r²SCAN predicts that Cs2 Se8 Sn3 Zn1 [No. 19] has a volume of 34.4 Å³/atom. Experiment gives it a volume of 32.44 Å³/atom (293 K, diffraction). MS2 gives dimagnesium silicide [No. 225] a compressional wave velocity vp of 7.96 km s⁻¹, a transverse sound velocity vt of 5.02 km s⁻¹ and a ΘD of 597 K. Experimentally, Mg2Si (Fm-3m) has a Debye temperature of 578 K (from elastic constants, from measured elastic constants). GGA-PBE predicts that BaMn2Sb2 [I4/mmm] (remark: in its own antiferromagnetic order) has a magnetic moment per atom of 0.00 μB per atom. HSEsol gives chalcopyrite AgFeSe₂ [No. 122] a ΔHf of -0.36 eV/atom. PBEsol, at 300 K with vibrations, on the crystal relaxed again in that predicts that gamma-CuI [F-43m] has a volume of 26.6 Å³/atom. In the lab, it shows a volume of 29.08 Å³/atom (diffraction). r2SCAN+D4 gives thallium gallium ditelluride [No. 140] a volume of 31.0 Å³/atom. When it is measured, the volume is 30.48 Å³/atom (diffraction). r2SCANh gives α-calcium tetraborate a computed bandgap of 7.32 eV. optB88-vdW gives A15 Nb₃Ir a ΔHf of -0.43 eV/atom. HSE06+D3 gives stibiocolumbite (NbSbO₄) a computed bandgap of 3.71 eV. In the lab, it shows a band gap of 3.12 eV (powder). HSE06 predicts that ferroelectric LiTaO3 [R3c] has a unit cell dimension a of 5.138 Å and a unit cell dimension c of 13.789 Å. As measured, LiTaO3 (R3c) has a = 5.154, c = 13.784 Å (rhombohedral R3c). vdW-DF2 predicts that Ba1 Fe1 O10 Si4 [No. 130] has an elastic stiffness constant C33 of 88.8 GPa, an elastic stiffness constant C44 of 19.3 GPa and an elastic stiffness constant C66 of 38.6 GPa. GGA-PBEsol predicts that Fe2P-type Pt2Ge [P-62m] has a ΔHf of -0.38 eV/atom.